First-principles data

Q: What does PBEsol+D3(BJ) give for neutral lithium on the zinc site in Li₄ZnN₂ (space group R-3m) (28 atoms per supercell, pure elements as reference) (remark: doubtful: it includes the strain energy of another functional's geometry)?
A: The E_form is 1.24 eV.

Task: estimate the LDA result for Ti₅Pd (space group Cmmm) (remark: doubtful: it includes the strain energy of another functional's geometry).
Answer: formation enthalpy -0.19 eV atom⁻¹

Task: estimate the r2SCAN result for the (110) MgYScAl surface (space group F-43m) (slab thickness = 5.0 Å).
Answer: γ_surf 1.20 J m-2

Q: What does PET-MAD-S 1.6 (machine-learned potential) give for substitutional niobium on the tantalum site (15-fold site) in Ta₇Ni₆ (space group R-3m) (1 out of 28)?
A: The energy of substitution is 0.10 eV.

Task: estimate the r2SCAN result for the (100) surface of Zr3SnN (space group Cmcm) (5.1 Å film).
Answer: WF 3.47 eV

Q: What does LDA give for the (100) surface of Hf4Fe (space group I4/m) (7.7 Å film)?
A: The magnetic moment is 0.00 μB/atom.

Task: estimate the PBEsol result for a neutral Ga-on-Al antisite (4-fold site) in Sr2Au4GaAl3 (space group P-4m2) (30-atom cell, from the pure elements).
Answer: E_form 0.08 eV

Q: What does HSE06 give for the neutral zinc vacancy (site 4 of 4) in LaAg₄Zn₈ (space group C2/m) (26 atoms per supercell, pure elements as reference) (remark: doubtful: it includes the strain energy of another functional's geometry)?
A: The E_form is 0.53 eV.

Q: What does r²SCAN+D3(BJ) give for SnSbSe3 (space group R-3)?
A: The formation enthalpy is -0.27 eV atom⁻¹.

Q: What does WC give for an isolated sheet of Nb₂RhS₆ (space group C2/m) (1-layer)?
A: The density of electronic states g(E) within roughly 0.2 eV on either side of the Fermi level is 0.312 states/eV per atom.

Task: estimate the HSE06+D3(BJ) result for substitutional antimony on the arsenic site in InAsS₃ (space group Pnma) (1 out of 8).
Answer: calculated maximum bandgap in the neighbourhood of the Fermi energy 1.589 eV and calculated energy of the lowest unoccupied state relative to the highest occupied state 1.589 eV

Task: estimate the BEEF-vdW result for the (100) Hf₅C₄N surface (space group C2/m) (slab thickness = 14.1 Å) (remark: doubtful: it includes the strain energy of another functional's geometry).
Answer: γ_surf 4.12 J m-2

Q: What does HSE06 give for Cu₂C₃S₃ (space group P-1)?
A: The B_0 is 52 GPa.

Q: What does HSE06 give for neutral interstitial krypton in Mg₃Zr (space group P4/mmm) (simulation box of 48 atoms)?
A: The density of electronic states g(E) within roughly 0.4 eV on either side of the Fermi level is 0.453 states/eV per atom.

Q: What does revTPSS give for substitutional iron on the manganese site in L21 MnRu₂Sb (1 out of 8)?
A: The density of electronic states g(E) within roughly 0.4 eV on either side of the Fermi level is 0.528 states/eV per atom, the spin polarization near the Fermi level is 83.66 %, the net magnetic moment of the simulation cell (spin only) is 33.06 μB and the largest atomic spin magnetic moment is 3.544 μB.

Q: What does r2SCAN give for the (010) InGa₄As₄Sb surface (space group Imm2) (slab thickness = 8.3 Å)?
A: The ionization energy is 4.85 eV.

Task: estimate the r2SCAN result for the (100) surface of CuTa2O6 (space group P-1) (3.6 Å film) (remark: not the ground state).
Answer: γ_surf 0.77 J m-2

Experimentally, ZnO2 (Pa-3) has a band gap of 4.6 eV (nanostructure, optical absorption).
Task: estimate the HSE06 result for Zr substituting for Zn in ZnO2 (space group Pa-3) (1 in 16).
Answer: calculated maximum bandgap in the neighbourhood of the Fermi energy 2.493 eV, calculated energy of the lowest unoccupied state relative to the highest occupied state 0.948 eV, net magnetic moment of the simulation cell (spin only) 2 μB and largest atomic spin magnetic moment 0.388 μB

Q: What does WC give for LaAlS₃ (space group R-3c)?
A: The formation enthalpy is -1.71 eV atom⁻¹.

Task: estimate the PBEsol result for Zr₆CO (space group R32).
Answer: density of electronic states g(E) within roughly 0.4 eV on either side of the Fermi level 0.800 states/eV per atom

Task: estimate the r2SCAN result for the neutral indium vacancy (10-fold site) in NiIn₅ (space group I4/mcm) (In-rich environment, 24 atoms per supercell) (remark: doubtful).
Answer: E_form 0.46 eV

Q: What does r2SCAN give for a (001) surface slab of AuBiTe (approximately 10 Å thick, indexed in the ordered unit cell, with As on the outermost Bi sites)?
A: The WF is 5.01 eV.

Q: What does HSEsol give for substitutional lanthanum on the calcium site in Ca₂Pt₃CuGa₄ (space group P-4m2) (1 out of 8)?
A: The density of electronic states g(E) within roughly 0.4 eV on either side of the Fermi level is 0.388 states/eV per atom.

Task: estimate the HSEsol result for substitutional tantalum on the hafnium site in CaY₂HfAs₄ (space group P2/m) (1 out of 4).
Answer: density of electronic states g(E) within roughly 0.4 eV on either side of the Fermi level 0.130 states/eV per atom